Simulation summary

Within PET-MAD-S 1.6+D3(BJ) (machine-learned potential), monoclinic Pt1 S4 Zr1 (#10) ((100)-plane biaxial strain: -1%) is found to have a volume of 21 Å³ per atom.
Within MACE-MPA-0 (machine-learned potential), Ga3AlAsSb3 (P3m1) is found to have a formation energy of -0.2 eV per atom.
Within r²SCAN, monoclinic F3 La2 Lu2 N3 (#6) ((001)-plane biaxial strain: +2%) is found to have an energy relative to the unstrained cell of 5.883 meV/atom and a mean in-plane stress, positive in tension of 3.181 GPa.
Within WC, wurtzite InN (#186) ((10-10)-plane biaxial strain: -2.25%) is found to have an energy relative to the unstrained cell of 10.96 meV/atom and a mean in-plane stress, positive in tension of -4.895 GPa.
Measurements on BiVO4 (monoclinic scheelite (clinobisvanite), C2/c) find a highest zone-centre phonon of 826 cm⁻¹ (powder, Raman spectroscopy). Within GGA-PBE, tetragonal scheelite BiVO4 (I41/a) (started as C2/c) (remark: without LO-TO splitting) is found to have a highest zone-center phonon frequency of 790 cm⁻¹.
Within LDA, InGaAlSb3 (P3m1) is found to have a formation energy of -0.1 eV per atom.
Measurements on Nb1 O4 Sc1 (monoclinic wolframite-type, P2/c) at ambient pressure find a band gap of 4.8 eV (powder, UV-vis diffuse reflectance). tetragonal Nb1 O4 Sc1 (#115) (at 8 gigapascals) was studied in LDA, where its calculated smallest direct gap equals 2.080 eV.
monoclinic ordered Hf0.5Zr0.5O2 (#14) was studied in SevenNet-l3i5+D3(BJ) (machine-learned potential), where its elastic Debye temperature equals 503.0 K.
Within GGA-PBE, rhombohedral C3 Hf2 N1 Ti2 (#160) (uniaxial strain ∥ [1-100]: +0.8%) is found to have a density of states within about 0.2 eV of the Fermi level of 0.187 states/eV per atom, an energy relative to the unstrained cell of 0.954 meV/atom and a uniaxial stress, positive in tension of 3.468 GPa.
orthorhombic Nb1 Rb1 Se3 (#38) was studied in SevenNet-l3i5 (machine-learned potential), where its lowest optical phonon at the zone centre (negative if imaginary) equals 39.93 cm⁻¹.
orthorhombic C1 O6 Si2 (#21) was studied in GGA-PBE, where its formation energy equals -2.1 eV per atom.
L12 Fe3Pt (Pm-3m) was studied in SevenNet-0 (machine-learned potential), where its longitudinal speed of sound in a polycrystal equals 4.127 km/s, its transverse speed of sound in a polycrystal equals 1.600 km/s and its elastic Debye temperature equals 229.2 K.